First-principles data

When ZnGa2S4 (zinc thiogallate) [#227] is calculated with r²SCAN+U, scaled to measurement, the E_em(Mn²⁺) from r²SCAN+U is 2.05 eV.
Experimentally, SnTe (Fm-3m) has a volume of 31.45 Å³/atom (diffraction). When SnTe (tin(II) telluride) [#62] is calculated with r²SCAN+rVV10, the average volume per atom is 32 A^3/atom.
We ran r²SCAN on Cs8RaTi2O9 [#1] and found that its net magnetic moment μ is 0.0 μB/atom.
We ran RPBE against the same structure relaxed again on shandite-type Pd3Pb2S2 (compare: structure) and found that its RPBE energy above the lower-energy polymorph in the attempt's report is 12 meV per atom.
We ran r²SCAN on LaAl3C3 [#187] and found that its net magnetic moment μ is 0.0 μB/atom.
We ran r²SCAN on BaZrOs3PtAl3 [#59] and found that its formation energy per atom is -0.6 eV atom⁻¹.
When V3(PO4)2 [P21/c] is calculated with HSE06, the static dielectric constant ε_0 is 6.
When Tl3Ga3SiSe8 [#112] is calculated with HSE06, the calculated smallest direct gap is 2.29 eV.
We ran r²SCAN+U on Zn2Ni11O13 [#71] and found that its bulk modulus B_0 is 209 GPa.
When the (102) surface of AcCu2Si2 [I4/mmm] is calculated with r²SCAN, the work function Φ is 3.2 eV.
We ran r²SCAN+rVV10 on CsLa3Pd2Te3 [P-3m1] and found that its net magnetic moment μ is 0.0 μB/atom.
We ran r²SCAN+D4 on NbVO2(AsO4)2 [#85] and found that its net magnetic moment μ is 0.0 μB/atom.
When Mg5Te4Se (11-20) [#160] is calculated with r²SCAN+rVV10, the γ_surf is 0.6 J m⁻².
We ran r²SCAN on Ga4As2O9 (111) [#66] and found that its γ_surf is 0.8 J m⁻².
Experiment gives YS2 (phase not stated) a density of 4.35 g/cm³ (x-ray). When YS2 [P21/c] is calculated with r²SCAN, the crystallographic density D_x is 4.19 g/cm3, the ΔE vs. competing phases is 19 meV per atom and the atomization energy per atom is 5.32 eV atom⁻¹.
We ran DD-r²SCANH with spin-orbit coupling on BaCu2GeSe2S2 [#40] and found that its calculated E_gap is 2.2 eV.
We ran r²SCAN on K2CaHgF6 [R3] and found that its average volume per atom is 18 A^3/atom.
We ran HSEsol on chalcopyrite cadmium silicon arsenide and found that its net magnetic moment μ is 0.0 μB/atom.
When Zn5Sn2Si3N10 [#82] is calculated with HSE06, the calculated E_gap is 3.1 eV.
We ran r²SCAN on W7TcSi2 [Pmma] and found that its shear elastic modulus is 165 GPa and its elastic modulus is 417 GPa.
When CsY4SnS4 [#166] is calculated with r²SCAN, the bulk modulus B_0 is 57 GPa.
When Mn4SiSb2 [I4/mcm] is calculated with r²SCAN, the formation energy per atom is -0.2 eV atom⁻¹.
We ran r²SCAN on AlTaO4 (aluminum tantalate) [#12] and found that its shear elastic modulus is 88 GPa and its elastic modulus is 229 GPa.
When CsTi6SnBi3 [C2/m] is calculated with r²SCAN+rVV10, with faces that a learned potential relaxed and DFT didn't, the E_form of a 5 nm particle from MLFF-relaxed slabs not re-relaxed in DFT is -0.264 eV atom⁻¹.